Calculations on PtV (space group No. 221) with OFR2 yield a volume of 14.8 Å³ per atom. Experiment gives PtV (P4/mmm) a volume of 14.08 Å³/atom (diffraction).
Calculations on Sr3AsClBr2 (space group No. 123) with PET-MAD-S 1.6 (machine-learned potential) yield a volume of 34.0 Å³ per atom.
With PET-OMat-S (machine-learned potential), we obtain for Zn3CdBe2Te6 (space group No. 156) a volume of 28.3 Å³ per atom.
With r2SCAN+D3(BJ)-ATM, we obtain for ZrTiSi2O8 (space group C222) a volume of 10.6 Å³ per atom.
With GGA-PBEsol, we obtain for NaHF2 (space group No. 58) a volume of 11.3 Å³ per atom. In the lab, NaHF2 (R-3m) shows a volume of 11.98 Å³/atom (diffraction).
With GGA-PBEsol, we obtain for PdSO4 (space group No. 15) a volume of 14.5 Å³ per atom.
With GGA-PBEsol, we obtain for Bi2Mg4AsPO12 (space group No. 38) (at 1.5 GPa) a volume of 12.5 Å³ per atom.
Calculations on In2Ag2Se3S (space group No. 6) (uniaxial strain ∥ [010]: +1%) with r²SCAN yield a volume of 27.5 Å³ per atom.
Calculations on Ba2SrMn2O8 (space group R-3m) with r²SCAN yield a volume of 15.1 Å³ per atom.
Calculations on CaS2 (space group No. 140) with LDA yield a volume of 19.5 Å³ per atom.
Calculations on Rb2HfFBr5 (space group I4mm) with MS1 yield a volume of 35.0 Å³ per atom.
Calculations on PtIn2 (space group Fm-3m) with SOGGA yield a volume of 21.3 Å³ per atom. In experiments on it, the volume is 21.37 Å³/atom (diffraction).
With GGA-PBEsol, we obtain for Hg3ZnS2Se2 (space group No. 5) a volume of 25.3 Å³ per atom.
With LDA, we obtain for PdRb2Cl3Br (space group No. 38) a volume of 29.6 Å³ per atom.
With GGA-PBEsol, we obtain for AlAg2AsS4 (space group No. 1) (ε_biax = +0.8% in the (001) plane) a volume of 21.1 Å³ per atom.
Calculations on 1T-VSe2 (space group P-3m1) (-2% uniaxial strain along [0001]) with r2SCAN+D3(BJ) yield a volume of 20.0 Å³ per atom.
With rVV10, we obtain for Ga3Sc2YN6 (space group No. 164) a volume of 11.4 Å³ per atom.
Calculations on SnCd3S3Te (space group No. 160) with HSE yield a volume of 28.6 Å³ per atom.
With MACE-MPA-0 (machine-learned potential), we obtain for CuLuYO2 (space group No. 107) a volume of 18.0 Å³ per atom.
With GGA-PBEsol, we obtain for La4O2Te3S (space group No. 8) a volume of 25.9 Å³ per atom.
With GGA-PBEsol, we obtain for Mg3Rb2CsH9 (space group No. 160) a volume of 15.2 Å³ per atom.
With GGA-PBEsol, we obtain for ordered Mg0.5Zn0.5O (space group No. 21) a volume of 11.8 Å³ per atom.
With PET-MAD-S 1.6+D3(BJ) (machine-learned potential), we obtain for Rb3Sc2AlSb3H3 (space group R3) a volume of 28.7 Å³ per atom.
With optB88-vdW, we obtain for ordered Hf0.5Ti0.5Se2 (space group No. 10) (ε_biax = -1% in the (100) plane) a volume of 23.9 Å³ per atom.